Calculated properties

[PBEsol] lithium oxide (Li2O) in Fm-3m, +4.5% uniaxial strain along [111], other dimensions held: hole mass (harmonic mean over directions) = 1.382 m_e, energy relative to the unstrained cell = 6.250 meV/atom, uniaxial stress, positive in tension = 6.032 GPa
[r2SCAN] barium gallium silicide (Ba2Ga3Si) in Amm2: lattice constant a = 10.32 Å, density = 5.090 g/cm³, mean distance to the nearest neighbour = 2.859 Å
[PET-MAD-S 1.6+D3(BJ) (machine-learned potential)] MoS3SeW in P3m1, +3.6% uniaxial strain along [0001]: volume = 19.2 Å³ per atom
[PBEsol] AsLi6Sb in P4/mmm, 1 + 1 superlattice: bulk modulus = 37 GPa
[r2SCAN] beta-O7Si2Y2, +1% biaxial strain in the (001) plane: volume = 13.1 Å³ per atom; vs experiment: unstrained O7Si2Y2 (C2/m): volume = 12.92 Å³/atom (280 K, diffraction)
[vdW-DF-cx] intermetallic Mn5Ir in C2/m (remark: not the ground state): magnetic moment = 0.18 μB per atom
[HSE06] intermetallic RuGa2 in Fddd, +1.5% biaxial strain in the (001) plane: calculated smallest direct gap = 1.514 eV
[optPBE-vdW] TiPt2Ni in P4/mmm: lowest optical phonon at the zone centre (negative if imaginary) = 83.47 cm⁻¹
[PET-OMat-S (machine-learned potential)] intermetallic TaRu2RhAl2 in P4mm: volume = 14.5 Å³ per atom
[LDA] C4HfSiZr2 in P3m1, -1.5% biaxial strain in the (11-20) plane: calculated smallest direct gap = 0.831 eV
[HSE06] Al3BSb4 in R3m, at 0.5 GPa: volume = 26.3 Å³ per atom
[HSE06] Sr3PbO4 in Amm2: calculated smallest direct gap = 2.678 eV
[PBEsol] intermetallic Ti2ZnGa5 in Cmmm: elastic Debye temperature = 445.4 K
[PET-MAD-S 1.6 (machine-learned potential)] thallium tin lead telluride (Tl2SnPbTe3) in Cm: lowest optical phonon at the zone centre (negative if imaginary) = 24.79 cm⁻¹
[HSE06] tungsten iron silicide (WFe3Si2) in P4/mmm: volume = 10.9 Å³ per atom
[HSE06+D3(BJ)] Br2H2I3In in P1: highest zone-centre vibration of the computed cell = 2125 cm⁻¹, energy of mixing from H2InI5 and H2InBr5 in the P1 structure = 8.629 meV/atom
[optB88-vdW] intermetallic Ti2NbNi in Cmmm: density of states within about 0.4 eV of the Fermi level = 1.204 states/eV per atom
[HSE06] CsIrO2 in P-3m1: calculated smallest direct gap = 2.939 eV, shear modulus (Hill average) = 55.65 GPa, Young's modulus (Hill average) = 145.4 GPa, elastic constant C11 = 306.6 GPa, elastic constant C12 = 80.20 GPa, elastic constant C13 = 32.23 GPa
[r2SCAN+rVV10] intermetallic Ti4Ir in I4/m: formation energy = -0.47 eV per atom
[PBEsol] intermetallic Sc2Zr3Zn2 in R3m: elastic constant C44 = 34.16 GPa, Poisson's ratio (Hill average) = 0.298, longitudinal speed of sound in a polycrystal = 4.947 km/s, transverse speed of sound in a polycrystal = 2.655 km/s, elastic Debye temperature = 325.1 K
[r2SCAN+rVV10] lutetium gold oxide (LuAuO2) in P63/mmc: hole mass (harmonic mean over directions) = 0.673 m_e
[HSE06] GeSSe2Sn2 in Cm: electron effective mass = 0.21 electron masses
[PBEsol] intermetallic W3Rh in Pm-3m: lowest optical phonon at the zone centre (negative if imaginary) = 134.4 cm⁻¹
[LDA] PtGe in P213: formation energy = -0.32 eV per atom; vs experiment: PtGe (Pnma): formation enthalpy = -90.79 kJ/mol, or -0.4705 eV/atom (direct synthesis calorimetry)
[MACE-MPA-0 (machine-learned potential)] As3Sc4Se in Cmmm: lowest optical phonon at the zone centre (negative if imaginary) = 92.10 cm⁻¹
[PET-OMat-S (machine-learned potential)] scandium indium nitride (Sc4In3N7) in R-3m: formation energy = -1.00 eV per atom
[PBEsol] C3Si2Ti in Imm2 (remark: without LO-TO splitting): highest zone-center phonon = 786 cm⁻¹
[PBEsol+D3(BJ)] intermetallic Mg8In in I4/mmm (remark: doubtful: it includes the strain energy of another functional's geometry): formation energy = -0.03 eV per atom
[PBEsol] lithium potassium sulfide (LiK3S2) in P-4m2: lowest optical phonon at the zone centre (negative if imaginary) = -104.3 cm⁻¹, mean electronic relative permittivity = 3.365, long-wavelength refractive index (mean over directions) = 1.834, birefringence (extraordinary less ordinary index) = -0.002
[PBEsol] intermetallic Ag2Rh5 in I4/mmm, +2% uniaxial strain along [001]: calculated band gap = 0.00 eV
[HSE06] strontium palladium antimonide (SrPd2Sb) in R-3m: lowest optical phonon at the zone centre (negative if imaginary) = 52.54 cm⁻¹
[HSE06] francium rhodium fluoride (FrRhF6) in R-3: volume = 20.3 Å³ per atom